Calculated properties

La<sub>2</sub>NiInSb<sub>4</sub> (P-4m2) was studied in PET-OMat-S (machine-learned potential), where its formation enthalpy equals -0.62 eV per atom.
defect chalcopyrite HgGa<sub>2</sub>Se<sub>4</sub> was studied in HSE06@PBE, where its calculated bandgap energy equals 1.65 eV. When HgGa2Se4 (I-4) is measured, the band gap is 1.95 eV.
AuAlO<sub>2</sub> (P3m1) was studied in PBE+D3(BJ), where its cell volume per atom equals 12.7 A^3/atom.
Within PBE, La<sub>2</sub>PN (P4/mmm) is found to have a ρ of 5.694 g/cm^3, a mean nearest-neighbour (NN) spacing of 2.862 Å, a lattice parameter a of 4.047 Å, a length of lattice vector c of 5.747 Å and a mean bond length between the La site and its 6 nearest neighbours of 2.866 Å.
Zr3TiN4 (Imma) was studied in LDA (remark: doubtful: it includes the strain energy of another functional's geometry), where its ΔE relative to the P4/mmm configuration equals -0.318 meV/atom.
TlVC2 (R3m) was studied in PBE (remark: without LO-TO splitting), where its maximum zone-center phonon frequency (no LO-TO splitting) equals 768 1/cm.
Within HSE06, Rb<sub>2</sub>Ag<sub>2</sub>SiGeO<sub>6</sub> (C2) is found to have a calculated direct gap E<sub>g</sub>,dir of 2.940 eV.
Within HSE06, HfTiO4 (P2/c) is found to have a calculated direct gap E<sub>g</sub>,dir of 5.034 eV.
Within PBEsol, PbSnTi<sub>2</sub>O<sub>6</sub> (P4/mmm) is found to have a calculated direct gap E<sub>g</sub>,dir of 1.223 eV.
MoWO6 (P4/mmm) was studied in LDA (remark: without LO-TO splitting), where its maximum zone-center phonon frequency (no LO-TO splitting) equals 1033 1/cm.
Sr3HfTiO7 (I4mm) (-2.4% biaxial strain in the (001) plane) was studied in SevenNet-l3i5+D3(BJ) (machine-learned potential), where its energy relative to the unstrained structure equals 16.05 meV/atom and its mean biaxial stress (tension positive) equals -8.096 GPa.
Within PBEsol, rhombohedral BaBiO<sub>3</sub> (R-3) is found to have a ρ of 7.948 g/cm^3, a mean nearest-neighbour (NN) spacing of 2.267 Å, a lattice parameter a of 6.191 Å, a length of lattice vector c of 14.89 Å and a minimum distance from Bi to any other atom of 2.144 Å. In experiments on BaBiO3 (R-3), a = 6.179, c = 15.039 Å (diffraction). In experiments on BaBiO3 (orthorhombic), the density is 7.88 g/cm³.
Within LDA, a two-dimensional (2D) nanosheet of Ba<sub>2</sub>SnGeS<sub>4</sub> is found to have a calculated bandgap energy of 0.56 eV.
Within PBEsol, CsLaMoO5 (P4/nmm) (at 3 GPa) is found to have a volume strain ε<sub>V</sub> of -7.626 %.
Ag<sub>4</sub>PdNiSn<sub>2</sub> (Pm) (+1% (001) biaxial strain) was studied in PBEsol, where its lattice parameter a equals 4.905 Å, its unit cell dimension b equals 4.660 Å, its length of lattice vector c equals 5.867 Å, its ρ equals 10.33 g/cm^3, its mean nearest-neighbour (NN) spacing equals 2.794 Å and its shortest Sn–X distance (X in the first shell) equals 2.755 Å.
TlInP<sub>2</sub> (R3m) was studied in r2SCAN, where its calculated bandgap energy equals 0.00 eV.
Within rev-vdW-DF2, alpha-SnSe (under uniaxial strain of +2.25% in the [010] direction) is found to have a calculated direct gap E<sub>g</sub>,dir of 0.733 eV. In experiments on unstrained SnSe (orthorhombic layered Pmcn, Pnma), the smallest direct gap is 1.05 eV (300 K, polarised white-light reflection/transmission).
Within LAK, K<sub>2</sub>NiO<sub>2</sub> (I4/mmm) is found to have a largest on-site spin moment of 1.345 Bohr magnetons.
Within r2SCAN+rVV10, PbSiP2 (P3m1) (at 2 GPa) is found to have a cell volume per atom of 24.5 A^3/atom.
Sc2O2Se (I4/mmm) was studied in PBE, where its second-order elastic constant C<sub>33</sub> equals 170.9 GPa, its second-order elastic constant C<sub>44</sub> equals 2.59 GPa and its directional harmonic mean hole mass ⟨1/m<sub>h</sub>*⟩⁻¹ equals 0.490 mₑ.
Within MACE-MPA-0 (machine-learned potential), HfTa3Si4 (Pmm2) is found to have a formation enthalpy of -0.29 eV per atom.
Within LDA, BaSrZr2O6 (Amm2) is found to have a conduction-band effective mass of 0.54 mₑ.
Within LAK, PdNi3Si2 (P-3m1) (at 3 GPa) is found to have a density of states within about 0.2 eV of the Fermi energy of 0.513 states/eV per atom.
PtPdSi<sub>2</sub> (P2<sub>1</sub>/m) was studied in LDA, where its density of states within about 0.2 eV of the Fermi energy equals 0.251 states/eV per atom.